Simulation summary

When L12 Pd₃La (space group Pm3̄m) is calculated with B3LYP, the lattice constant a is 4.291 Å. In experiments on it, a = 4.233 Å (ordered Cu3Au type).
When GaBr3 (space group P21/c) is calculated with vdW-DF2, the lattice constant a is 9.181 Å, the lattice constant b is 5.724 Å, the lattice constant c is 11.248 Å and the cell angle β is 107.52 degrees.
When VAlTe₂O₈ (space group P2₁/c) is calculated with PBE0, the lattice constant a is 8.222 Å, the lattice constant b is 4.836 Å, the lattice constant c is 17.659 Å and the cell angle β is 112.31 degrees. In the lab, it shows a = 7.935 Å (298 K, X-ray diffraction, on the paper's own axes).
We ran HSEsol on B2 ScPt (space group Pm-3m) and found that its lattice constant a is 3.259 Å. As measured, it has a = 3.268 Å.
When the europium selenide EuSe₂ (space group I4/mcm) is calculated with BEEF-vdW, the lattice constant a is 6.467 Å and the lattice constant c is 7.848 Å. Experimentally, it has a = 6.396, c = 7.859 Å (tetragonal, single crystal, 273 K, single-crystal X-ray diffraction).
We ran PBEsol on half-Heusler CoHfSb and found that its lattice constant a is 5.994 Å. When it is measured, a = 6.04 Å.
We ran revTPSS on the niobium silicide Nb₅Si₃ (space group I4/mcm) and found that its lattice constant a is 6.558 Å and its lattice constant c is 11.834 Å. As measured, Nb5Si3 (I4/mcm) has a = 6.569, c = 11.88 Å (α, Cr5B3 type (D8l)).
We ran PBE on the gallium phosphide GaP and found that its lattice constant a is 5.506 Å. When GaP (F-43m) is measured, a = 5.44 Å (300 K).